Computed values

[HISS] Nb2V3W3 (Cmmm): transverse wave speed c_T in a polycrystalline solid = 1.766 km s⁻¹, Debye characteristic temperature from elastic data = 240.6 K
[PET-OMat-S (machine-learned potential)] Hf2Nb2CoNiGe4 (Cm, No. 8): transverse wave speed c_T in a polycrystalline solid = 2.715 km s⁻¹, Debye characteristic temperature from elastic data = 358.9 K
[SevenNet-0 (machine-learned potential)] Mg2Y2Pd8Sn3Pb (Cm, No. 8): transverse wave speed c_T in a polycrystalline solid = 1.304 km s⁻¹, Debye characteristic temperature from elastic data = 165.5 K
[PBEsol] Ti3Ir (Immm, No. 71): transverse wave speed c_T in a polycrystalline solid = 2.990 km s⁻¹, Debye characteristic temperature from elastic data = 401.4 K [experiment: Ti3Ir (Pm-3n): Debye temperature = 239 K (polycrystal, calorimetric, T³ term of the low-temperature heat capacity)]
[r2SCAN] Mg3TaTi2Os6 (Cmmm): transverse wave speed c_T in a polycrystalline solid = 2.626 km s⁻¹, Debye characteristic temperature from elastic data = 353.4 K
[MACE-MPA-0 (machine-learned potential)] TiMn7In (Imm2, No. 44) (remark: doubtful: it relaxed to a cell whose proportions differ from the given one's by over 8%): transverse wave speed c_T in a polycrystalline solid = 2.636 km s⁻¹, Debye characteristic temperature from elastic data = 377.4 K
[PBEsol] Ba7Sb4O (C2/m, No. 12): transverse wave speed c_T in a polycrystalline solid = 1.525 km s⁻¹, Debye characteristic temperature from elastic data = 147.2 K
[PBEsol] SrCaCdP2 (Cmc21, No. 36): transverse wave speed c_T in a polycrystalline solid = 2.820 km s⁻¹, Debye characteristic temperature from elastic data = 321.6 K
[SevenNet-l3i5 (machine-learned potential)] Ag3AuO6 (P1, No. 1): transverse wave speed c_T in a polycrystalline solid = 1.929 km s⁻¹, Debye characteristic temperature from elastic data = 269.1 K
[PET-OMat-S (machine-learned potential)] Mg2Hf2ZnCd3 (Fmmm): transverse wave speed c_T in a polycrystalline solid = 1.959 km s⁻¹, Debye characteristic temperature from elastic data = 238.7 K
[PBEsol] Ir4Rh4Zn4Al3In (P-42m, No. 111): transverse wave speed c_T in a polycrystalline solid = 2.909 km s⁻¹, Debye characteristic temperature from elastic data = 404.3 K
[HSE06] Al2B4As3PSb2 (Cm): transverse wave speed c_T in a polycrystalline solid = 4.062 km s⁻¹, Debye characteristic temperature from elastic data = 511.9 K
[PET-MAD-S 1.6+D3(BJ) (machine-learned potential)] Na4H4ClF7 (Cm, No. 8): transverse wave speed c_T in a polycrystalline solid = 2.305 km s⁻¹, Debye characteristic temperature from elastic data = 338.3 K
[PBEsol] SrCaRuH6 (F-43m, No. 216): transverse wave speed c_T in a polycrystalline solid = 3.041 km s⁻¹, Debye characteristic temperature from elastic data = 451.7 K
[r2SCAN] FeCoPd2AsP (I212121): transverse wave speed c_T in a polycrystalline solid = 2.369 km s⁻¹, Debye characteristic temperature from elastic data = 336.3 K
[MACE-MPA-0 (machine-learned potential)] Rh6CoNiAl8 (I4/mmm, No. 139): transverse wave speed c_T in a polycrystalline solid = 3.617 km s⁻¹, Debye characteristic temperature from elastic data = 508.8 K
[r2SCAN] BaPt2Cu2Au (Cccm, No. 66): transverse wave speed c_T in a polycrystalline solid = 1.802 km s⁻¹, Debye characteristic temperature from elastic data = 226.0 K
[PET-MAD-S 1.6+D3(BJ) (machine-learned potential)] Mg2CdHg5Se2Te6 (P1): transverse wave speed c_T in a polycrystalline solid = 1.325 km s⁻¹, Debye characteristic temperature from elastic data = 138.8 K
[r2SCAN] MoW3 (Fm-3m, No. 225): transverse wave speed c_T in a polycrystalline solid = 2.994 km s⁻¹, Debye characteristic temperature from elastic data = 395.9 K
[MACE-MPA-0 (machine-learned potential)] Sc5Sb3AsS (Imm2): transverse wave speed c_T in a polycrystalline solid = 2.894 km s⁻¹, Debye characteristic temperature from elastic data = 335.5 K
[SevenNet-0 (machine-learned potential)] Sc4P2SbAsO16 (Immm, No. 71): transverse wave speed c_T in a polycrystalline solid = 4.630 km s⁻¹, Debye characteristic temperature from elastic data = 699.0 K
[MACE-MPA-0 (machine-learned potential)] MnPd4CuNi3 (Fmm2, No. 42): transverse wave speed c_T in a polycrystalline solid = 2.570 km s⁻¹, Debye characteristic temperature from elastic data = 360.2 K
[MACE-MPA-0 (machine-learned potential)] Sr2Pd6CuAg3 (P-6m2, No. 187): transverse wave speed c_T in a polycrystalline solid = 2.166 km s⁻¹, Debye characteristic temperature from elastic data = 266.2 K
[PBEsol] ScCu2AlGa2 (Cccm): transverse wave speed c_T in a polycrystalline solid = 3.297 km s⁻¹, Debye characteristic temperature from elastic data = 440.0 K
[MACE-MPA-0 (machine-learned potential)] Ca2LaYGa4Si3Ge (Cm): transverse wave speed c_T in a polycrystalline solid = 2.919 km s⁻¹, Debye characteristic temperature from elastic data = 343.2 K
[PET-OMAD-S (machine-learned potential)] Cs2KRbTeSe5 (Cm, No. 8): transverse wave speed c_T in a polycrystalline solid = 1.383 km s⁻¹, Debye characteristic temperature from elastic data = 141.3 K
[PET-OMAD-S (machine-learned potential)] Pt4ZnAu3 (Fmm2, No. 42): transverse wave speed c_T in a polycrystalline solid = 1.385 km s⁻¹, Debye characteristic temperature from elastic data = 187.5 K
[SevenNet-l3i5 (machine-learned potential)] VFeNiZn3 (I4/mmm, No. 139): transverse wave speed c_T in a polycrystalline solid = 2.285 km s⁻¹, Debye characteristic temperature from elastic data = 327.5 K
[PBEsol] Cd3ZnS3Se (Cm): transverse wave speed c_T in a polycrystalline solid = 1.965 km s⁻¹, Debye characteristic temperature from elastic data = 228.1 K
[SevenNet-l3i5 (machine-learned potential)] RbLi2AcBiSb (C2/m): transverse wave speed c_T in a polycrystalline solid = 1.258 km s⁻¹, Debye characteristic temperature from elastic data = 128.7 K
[PET-OMat-S (machine-learned potential)] Ta3TiCu6Ga2 (Cm, No. 8): transverse wave speed c_T in a polycrystalline solid = 2.269 km s⁻¹, Debye characteristic temperature from elastic data = 309.9 K
[EAM (force field)] Ta6Mo2W3Co (Immm): transverse wave speed c_T in a polycrystalline solid = 2.283 km s⁻¹, Debye characteristic temperature from elastic data = 299.0 K